* NaLiNb2Br12 (Pc, no. 7), Te_{Br} center (site 4 of 12), 1-in-24 replacement: LDA calculated electronic gap between occupied and empty levels 0.000 eV
* BaSrTiSnO6 (F-43m, no. 216), La_{Ba} center, 1-in-4 replacement: GGA-PBEsol total spin moment m_s of the cell 1 μ_B, highest spin moment of any atom 0.218 μ_B
* Ir(110) surface, film thickness 4.1 Å: GGA-PBE vacuum work function 4.82 eV; vs experiment: work function = 5.42 eV (single crystal, (110) face, recommended value from a review of measurements)
* Ge5STe4(010) surface (Cm, no. 8), film thickness 4.1 Å: r²SCAN E_vac − E_CBM 3.96 eV
* β-Sn(110) surface (I41/amd, no. 141), film thickness 6.3 Å: GGA-PBE (remark: doubtful) average DOS within approximately ±0.2 eV of the Fermi level 0.966 states/eV per atom
* LiTi2O4(010) surface (Imm2, no. 44), film thickness 4.0 Å: r²SCAN+D3(BJ) average DOS within approximately ±0.2 eV of the Fermi level 0.463 states/eV per atom
* GeSi2C2Sn (Cm, no. 8): GGA-PBEsol unit cell dimension a 5.859 Å, lattice parameter b 11.43 Å, unit-cell edge length c 3.111 Å
* cubic CsPbBr3 (Pm-3m, no. 221): SCAN average volume per atom 41.1 Å³/atom; vs experiment: volume = 40.45 Å³/atom (diffraction)
* Cd5HgSe3Te3 (Cm): PET-OMat-S+D3(BJ) (machine-learned potential) bulk modulus 42 GPa
* θ-TaN(11-20) surface, film thickness 4.4 Å: GGA-PBE vacuum work function 4.17 eV; vs experiment: TaN (phase not stated): work function = 4.3 eV (film, approximate, gate metal)
* TiSi (Fm-3m, no. 225): GGA-PBE average DOS within approximately ±0.2 eV of the Fermi level 0.291 states/eV per atom, mean magnitude of the group velocity on the Fermi surface 3.504 10⁵ m/s
* NaS2(110) surface (I-42d, no. 122), film thickness 10.3 Å: optB88-vdW ionization potential (IP) 5.40 eV
* gamma-InSe (R3m), sheet, 2 layers: LDA ionization potential (IP) 5.85 eV
* Na4MgInPb2 (P-6m2, no. 187): PET-OMAD-S (machine-learned potential) (remark: doubtful: the cell and its end members may not have kept one structure) energy of mixing ΔE_mix (reference states: Na2MgPb and Na2InPb, both in space group P63/mmc) 0.717 meV per atom
* Y2TaNbO8 (P2, no. 3): GGA-PBE average volume per atom 12.5 Å³/atom
* Si3CGe2(100) surface (I-4m2, no. 119), film thickness 7.2 Å: GGA-PBEsol average DOS within approximately ±0.2 eV of the Fermi level 0.243 states/eV per atom
* BiSb (R3m, no. 160): PET-MAD-S 1.6+D3(BJ) (machine-learned potential) average volume per atom 33.3 Å³/atom
* θ-Al2O3 (C2/m), (100) surface, 17.4 Å film: r²SCAN E_vac − E_CBM 2.22 eV; vs experiment: Al2O3 (amorphous): electron affinity = 3 eV
* In2SbAs (P-4m2, no. 115): r²SCAN+rVV10 average volume per atom 31.4 Å³/atom
* HfO2, thin film exposing the (100) face, roughly 10 Å in thickness, outermost O sites occupied by S: GGA-PBEsol E_vac − E_CBM 5.08 eV
* Li2TaNbO6 (R3): LDA bulk modulus 134 GPa
* AuCuSn2(11-20) surface (P-3m1, no. 164), film thickness 6.5 Å: GGA-PBE average DOS within approximately ±0.2 eV of the Fermi level 0.595 states/eV per atom
* Ti3Pb (P63/mmc): r²SCAN+rVV10 (remark: doubtful: it includes the strain energy of another functional's geometry) formation enthalpy -0.11 eV atom⁻¹
* BaSi, thin film exposing the (100) face, roughly 8 Å in thickness, outermost Ba sites occupied by Sr: GGA-PBE average nearest-neighbour interatomic distance 2.885 Å, out-of-plane distance between the outermost atoms 4.682 Å, nearest-neighbor distance between a substituted site and the rest of the film 3.278 Å
* Bi2Sb4Se6Te3 (C2/m, no. 12), free-standing 2D crystal, 1 monolayer: r²SCAN ionization potential (IP) 5.61 eV
* cubic perovskite CsMgF3, In_{Mg} center, 25% In substitution: r²SCAN total spin moment m_s of the cell 0.999 μ_B, highest spin moment of any atom 0.497 μ_B
* MoB2, thin film exposing the (11-20) face, roughly 11 Å in thickness, outermost Mo sites occupied by Cr: GGA-PBEsol vacuum work function 5.59 eV
* MgTa2O6 (Pmn21, no. 31), Mg_{i}⁰ center, vs. pure elements, 36 atoms/cell: GGA-PBE (remark: doubtful: it includes the strain energy of another functional's geometry) formation energy -0.68 eV
* Lu2Si2O7 (C2/m): GGA-PBEsol static relative permittivity 8.9
* BaTl2(11-20) surface (P63/mmc, no. 194), film thickness 10.5 Å: GGA-PBEsol surface formation energy 0.65 J/m2
* MgZnSe2 (R-3m, no. 166), Mg_{Zn}⁰ center, vs. pure elements, 28 atoms/cell: r²SCAN formation energy -1.92 eV
* bcc Cr(001) surface, film thickness 8.5 Å: GGA-PBEsol (remark: doubtful) average nearest-neighbour interatomic distance 2.355 Å, geometric slab thickness excluding atomic radii 6.767 Å, closest atom–atom distance 2.337 Å